Calculated properties

DFT-r2SCAN run on rhombohedral Ta3CN2 (R32), Ti replacing Ta, on 1 of 12 sublattice sites finished: a = 5.142 angstrom, unit-cell edge length c = 8.573 angstrom, average distance from the dopant site to its 6 nearest neighbors = 2.231 angstrom, lattice volume change on a per-atom basis = -0.629 %
MACE-MPA-0 (machine-learned potential) run on GeC7 (P-43m), neutral Ge vacancy, 64-atom cell, Ge-rich finished: formation energy E_f = 0.0 eV
PBE0@PBE run on rhombohedral RbKSn2O3 (R-3m), neutral O vacancy, biaxially strained by +1% in the (0001) plane (ordered-cell indices), supercell of 28 atoms finished: calculated maximum bandgap in the neighbourhood of the Fermi energy = 1.885 eV, calculated energy of the lowest unoccupied state relative to the highest occupied state = 1.885 eV
DFT-PBE run on CoFe (Cmmm) finished: V/N = 11 Å³ per atom; vs experiment: CoFe (Pm-3m): volume = 11.66 Å³/atom (diffraction)